Calculated properties

compound  symmetry  system  method  remark  result  lab value
InGaSSe  -  ultrathin sheet  LDA (VWN)  -  calculated VBM–CBM gap 1.2 eV  -
GeSiC  Imm2, #44  biaxial ε_∥ = -1%, (001) plane  PET-OMat-S (machine-learned potential)  -  V/N 14 Å3/atom  -
Sc2V2GeSi  P4mm  -1% uniaxial strain along [100]  PET-OMat-S (machine-learned potential)  -  energy difference ΔE with respect to the unstrained lattice -0.118 meV atom⁻¹; stress along the uniaxial loading direction (positive for tension) 0.177 GPa  -
TiNiSi  F-43m  -  GGA-PBEsol  -  formation energy -0.8 eV/atom  -
ZnO  P42/mnm  -2.25% uniaxial strain along [100], other dimensions held  GGA-PBEsol  without LO-TO splitting  highest phonon wavenumber at q = 0 (without LO–TO splitting) 586 cm-1  ZnO (P63mc): highest zone-centre phonon 552 cm⁻¹ (the silent B1 mode, at 10 K, by inelastic neutron scattering, on a single crystal)
Ni₈As₆BiSb  Fmm2, #42  -  DFT-LDA  -  DOS near E_F (about ±0.4 eV) 0.612 states/eV per atom  -
ZnCoF₄  Cmmm, #65  -  GGA-PBEsol  -  formation energy -1.9 eV/atom  -
HfTaSi  Ima2, #46  -  GGA-PBEsol  -  DOS near E_F (about ±0.2 eV) 0.529 states/eV per atom  -